orthorhombic germanium monosulfide, shear strain of +1.8% between the [010] and [001] directions
functional: r2SCAN+rVV10
onset of strong absorption (10 per μm): 2.147 eV
reflectance at 589 nm: 39.24 %
refractive index at 589 nm: 4.320
refractive index at 193 nm: 1.581
extinction coefficient at 193 nm: 2.788
experiment: unstrained GeS (Pnma): refractive index 3.5 (single crystal, 298 K, zero-frequency limit, electronic part only)

InAlP2 (P3m1, no. 156)
functional: DFT-r2SCAN
computed band gap: 1.7 eV
experiment: In0.5Al0.5P (zincblende random alloy, F-43m): smallest direct gap 2.6 eV (film, low-temperature optical absorption)

CaCo2AsP (I4mm, no. 107)
functional: MACE-MPA-0 (machine-learned potential)
remark: doubtful: it relaxed to a cell whose proportions differ from the given one's by over 8%
shear modulus (Hill average): 27.86 GPa
Young's modulus (Hill average): 72.40 GPa
elastic constant C11: 167.6 GPa
elastic constant C12: 66.41 GPa
elastic constant C13: 57.22 GPa
elastic constant C33: 42.64 GPa

RbK4AgAs2 (R-3m)
functional: DFT-r2SCAN
volume: 33 Å³/atom

SrPbSnO4 (Cmcm, no. 63)
functional: LAK
remark: doubtful: it includes the strain energy of another functional's geometry
formation energy: -2.1 eV/atom

GeTe2 (germanium ditelluride) (I-42d, no. 122)
functional: DFT-PBEsol
volume: 32 Å³/atom

MgHg3Te4 (P-43m, no. 215)
functional: DFT-PBEsol
formation energy: -0.3 eV/atom

CaPt5 (P6/mmm, no. 191)
functional: PET-OMat-S (machine-learned potential)
formation energy: -0.5 eV/atom